Calculations on V6IrGa (space group Pm-3) with HISS yield a theoretical band gap of 0.00 eV. With HSE06, we obtain for Li2KCsSe2 (space group P4mm, tetragonal) a theoretical band gap of 3.10 eV. With EAM (force field), we obtain for Al5NiCo (space group Cm, monoclinic) a volume of 15.0 Å³ per atom. Calculations on Ge4AsP3Se4 (space group P1, triclinic) with r2SCAN+D3(BJ) yield a volume of 23.9 Å³ per atom. Calculations on In3Ge2Bi2 (space group C2/m, monoclinic) with OFR2 yield a density of states within about 0.2 eV of the Fermi level of 0.375 states/eV per atom. Calculations on Ti2S3Se (space group Pm, monoclinic) with HSE06 (remark: doubtful: it includes the strain energy of another functional's geometry) yield a formation energy of -1.42 eV per atom. With PBEsol+D3(BJ), we obtain for AlIn3As2Sb2 (space group Cmm2, orthorhombic) a volume of 28.9 Å³ per atom. With HSE06, we obtain for CuAu2Mg3 (space group Cmmm, orthorhombic) a density of states within about 0.2 eV of the Fermi level of 0.257 states/eV per atom. Calculations on AgAuMg2 (space group P4/mmm, tetragonal) with OFR2 yield a volume of 17.3 Å³ per atom. With HSE06, we obtain for InAg2Zr (space group P2/m, monoclinic) (remark: without LO-TO splitting) a highest zone-center phonon of 174 cm⁻¹. With PBEsol, we obtain for AlGaCo2 (space group P4/mmm, tetragonal) a bulk modulus of 198 GPa. With LDA, we obtain for InNi2Fe2 (space group R-3m, rhombohedral) a magnetic moment of 1.28 μB per atom. Calculations on Ga2Al2PSb3 (space group R3m) with PET-MAD-S 1.6 (machine-learned potential) (remark: without LO-TO splitting) yield a highest zone-center phonon of 419 cm⁻¹. Calculations on Ga2CoSe4 (space group I-42m, tetragonal) (+0.75% (001) biaxial strain) with HISS yield a volume of 24.1 Å³ per atom. Calculations on HgNa2SiS4 (space group I-42m, tetragonal) with HSE06 yield a lattice constant a of 5.537 Å, a lattice constant c of 12.74 Å, a density of 3.426 g/cm³, a mean distance to the nearest neighbour of 2.337 Å, a shortest distance from Na to its first shell of neighbours of 2.722 Å and a longest distance from Na to its first shell of neighbours of 2.722 Å. Calculations on NiK4P2S8 (space group P-1, triclinic) with r2SCAN+rVV10 yield a volume of 25.0 Å³ per atom. Calculations on SnCaSrO4 (space group Pmc2_1, orthorhombic) with PBEsol yield a bulk modulus of 119 GPa. With r2SCAN, we obtain for Co3KCs2Se6 (space group C2/m, monoclinic) (-2.4% (100) biaxial strain) a lowest optical phonon at the zone centre (negative if imaginary) of 58.75 cm⁻¹. Calculations on Sr2RuH6 (space group Fm-3m) (+2% biaxial strain in the (001) plane) with r2SCAN+D3(BJ)-ATM yield a lowest optical phonon at the zone centre (negative if imaginary) of 129.3 cm⁻¹, a mean electronic relative permittivity of 3.979, a long-wavelength refractive index (mean over directions) of 1.995 and a birefringence (extraordinary less ordinary index) of -0.007. Calculations on CoIrSc2 (space group Fm-3m, cubic) with r2SCAN yield a density of states within about 0.2 eV of the Fermi level of 0.327 states/eV per atom, a mean Fermi velocity of 5.455 10⁵ m/s, a spin polarisation near the Fermi level of 10.71 %, a largest spin moment on one atom of 1.273 μB, a Drude plasma energy (mean over directions) of 4.244 eV and a resistivity times mean free path, ρλ (mean over directions) of 16.62 10⁻¹⁶ Ω m². Calculations on InCsI2 (space group R-3m, rhombohedral) with LDA (remark: without LO-TO splitting) yield a highest zone-center phonon of 78 cm⁻¹. Calculations on AlPtTa (space group Imma, orthorhombic) with optPBE-vdW yield a volume of 15.9 Å³ per atom. Calculations on In2NiY (space group Cmcm, orthorhombic) with r2SCAN yield a lattice constant a of 4.313 Å, a lattice constant b of 10.47 Å, a lattice constant c of 7.299 Å, a density of 7.605 g/cm³, a mean distance to the nearest neighbour of 2.720 Å and a mean distance from Ni to its 9 nearest neighbours of 2.816 Å. Experiment gives In2NiY (Cmcm) a = 4.315, b = 10.42, c = 7.3 Å (diffraction, on the paper's own axes). Calculations on ZnBe2HgS2Se2 (space group Cmm2, orthorhombic) with MACE-MPA-0 (machine-learned potential) yield a transverse speed of sound in a polycrystal of 2.474 km/s and an elastic Debye temperature of 301.6 K. Calculations on GaB2NP2 (space group P3m1, trigonal) with PBEsol (remark: without LO-TO splitting) yield a highest zone-center phonon of 920 cm⁻¹. With HSE06, we obtain for AlAuTe2 (space group I-42d, tetragonal) a formation energy of -0.41 eV per atom. With optB88-vdW, we obtain for Ga3Ag2Ta (space group P4mm, tetragonal) a volume of 18.0 Å³ per atom. Calculations on Mg2NaRbAs2 (space group P4mm, tetragonal) with OFR2 yield an electron effective mass of 0.15 electron masses. Calculations on HfZrMoN3 (space group P-6m2) with PBEsol yield a lowest optical phonon at the zone centre (negative if imaginary) of 47.76 cm⁻¹. With HSE06, we obtain for VCu3O3Te (space group R3m, rhombohedral) a lowest optical phonon at the zone centre (negative if imaginary) of -95.84 cm⁻¹. With PBEsol, we obtain for MnPt5 (space group Cmmm) (+2% biaxial strain in the (010) plane, other dimensions held) (remark: without LO-TO splitting) a highest zone-center phonon of 202 cm⁻¹. With r2SCAN, we obtain for NiAl3Ba2Ge4 (space group C222, orthorhombic) (remark: doubtful: it relaxed to a cell whose proportions differ from the given one's by over 8%) a longitudinal speed of sound in a polycrystal of 4.005 km/s, a transverse speed of sound in a polycrystal of 2.079 km/s and an elastic Debye temperature of 244.9 K.